Simulation summary

## Sc4GaC2Pb (P-6m2)
BEEF-vdW results
formation energy from the elements: -0.6 eV per atom

## BaB2PbO6 (R-3)
HSE06 hybrid DFT results
theoretical Eg (direct): 4.231 eV
direction-averaged hole mass mh (harmonic mean): 2.593 m₀

## Co2B (cobalt boride) (I4/mcm), -1% uniaxial strain along [110]
HSE06 hybrid DFT results
remark: doubtful: the cell isn't fully relaxed
theoretical VBM–CBM gap: 0.0 eV
measured: unstrained Co2B (I4/mcm): band gap = 0 eV (a metal, no gap)

## Fe-Cu-Ga compound FeCuGa2 (P4/mmm), -2.4% uniaxial strain along [001]
SevenNet-0 (machine-learned potential) results
strain energy: 0.983 meV per atom
uniaxial stress (tension positive): -0.969 GPa

## HfZrNbSe6 (R3)
r²SCAN+D3(BJ) results
R(589 nm): 35.76 %
index of refraction n for 589 nm light: 2.374
optical extinction coefficient at a wavelength of 589 nm: 1.843
index of refraction n for 193 nm light: 1.851
optical extinction coefficient at a wavelength of 193 nm: 2.111

## Nb2MoReTe8 (niobium molybdenum rhenium telluride) (P3m1)
r²SCAN+rVV10 results
total magnetic moment per atom: 0.2 μB per atom

## Ta-Pt-Pd compound Ta4Pt5Pd (P4/mmm)
HISS+SOC results
DOS within ~0.2 eV of EF: 0.451 states/eV per atom

## C6H8N2O2 (P2_1/c)
HSE06+D3(BJ) results
theoretical Eg (direct): 3.370 eV
direction-averaged hole mass mh (harmonic mean): 2.941 m₀

## Co-Cu-Fe-Ni compound Co6Cu2FeNi (Amm2)
GAM results
total magnetic moment per atom: 1.4 μB per atom

## MgCo6As4 (magnesium cobalt arsenide) (P-6m2)
PBEsol+SOC results
DOS within ~0.4 eV of EF: 0.675 states/eV per atom

## Hg5ZnSe5Te (P3)
PET-MAD-S 1.6 (machine-learned potential) results
formation energy from the elements: -0.3 eV per atom

## rhombohedral LaGaO3
OFR2 results
direction-averaged hole mass mh (harmonic mean): 1.315 m₀

## Cu3Sc3SiSe8 (P-4)
HSE06 hybrid DFT results
theoretical VBM–CBM gap: 2.3 eV

## Lu-Ru-In compound Lu5Ru4In (P4/mmm)
HSE06 hybrid DFT results
min. optical phonon freq. at Γ (imag. as negative): 38.88 1/cm

## Y4Si5Ge (C2/m)
DFT (PBEsol) results
formation energy from the elements: -0.8 eV per atom

## KPF6 (R-3), +5.4% shear strain between [0001] and [11-20]
evGW0@r²SCAN results
theoretical VBM–CBM gap: 13.2 eV

## Ag3Pd3InSb (silver palladium indium antimonide) (Imm2), -1.2% biaxial strain in the (010) plane
DFT (PBEsol) results
theoretical VBM–CBM gap: 0.0 eV

## Rb2Al2BiAsH2 (Pm)
DFT (PBEsol) results
theoretical VBM–CBM gap: 1.2 eV

## Sr6SnSiNF (F-43m)
DFT (PBEsol) results
min. optical phonon freq. at Γ (imag. as negative): -36.80 1/cm

## VSi2 (vanadium silicide) (I4/mmm)
HSE06 hybrid DFT results
DOS within ~0.2 eV of EF: 0.306 states/eV per atom
average band velocity magnitude at EF: 6.629 10⁵ m/s
arithmetic mean of the Voigt and Reuss shear moduli: 142.3 GPa
E_VRH: 343.3 GPa
C11: 274.0 GPa
C12: 188.5 GPa
measured: VSi2 (P6222): shear modulus = 147.9 GPa (single crystal, Hill average of measured single-crystal elastic constants), Young's modulus = 342.6 GPa (single crystal, Hill average of measured single-crystal elastic constants)

## CaSeO3 (P21/c), -0.75% biaxial strain in the (010) plane
r2SCAN meta-GGA results
theoretical VBM–CBM gap: 4.8 eV

## KIBr2 (R-3m)
PBEsol+D3 results
direction-averaged hole mass mh (harmonic mean): 1.690 m₀

## Cu2CdSiS2Se2 (C2), +2.25% shear strain between [100] and [010]
DFT (PBEsol) results
direction-averaged hole mass mh (harmonic mean): 0.311 m₀
strain energy: 1.263 meV per atom
shear component of the stress tensor: 0.890 GPa

## Th2FeSnN2As2 (P-4m2)
rSCAN results
total magnetic moment per atom: 0.3 μB per atom

## Co-Pd-Ni compound Co5Pd4Ni (P3m1), -2% uniaxial strain along [1-100]
DFT (PBEsol) results
average transverse strain: 0.630 %

## Ir-Co-Al compound Ir2CoAl4 (P4/mmm), on the lattice of Cu2CoAl4
r2SCAN meta-GGA results
K0: 222 GPa

## Ga2BPAs2 (Imm2), +3% biaxial strain in the (001) plane
HSE06 hybrid DFT results
d_max from B to its first coordination shell: 2.173 Å
perpendicular strain ε⊥ along the (001) normal: -2.080 %

## Nb5WCr4 (P4/mmm)
DFT (PBEsol) results
DOS within ~0.2 eV of EF: 0.870 states/eV per atom
arithmetic mean of the Voigt and Reuss shear moduli: 65.82 GPa
E_VRH: 179.9 GPa
C11: 379.7 GPa
C12: 147.4 GPa
C13: 147.9 GPa

## Hf2SnSe6 (hafnium tin selenide) (C2/m)
BEEF-vdW results
cell volume per atom: 29 Å³/atom

## ScGe2SbTe5 (P3m1), -2% biaxial strain in the (0001) plane
mBEEF results
theoretical VBM–CBM gap: 0.4 eV

## Sc2FeAlC (scandium iron aluminum carbide) (P4/mmm), at 9 GPa
DFT (PBEsol) results
DOS within ~0.2 eV of EF: 0.521 states/eV per atom

## Sc-V compound ScV2 (P6/mmm), +2% biaxial strain in the (0001) plane
rSCAN results
remark: doubtful
strain energy: 10.66 meV per atom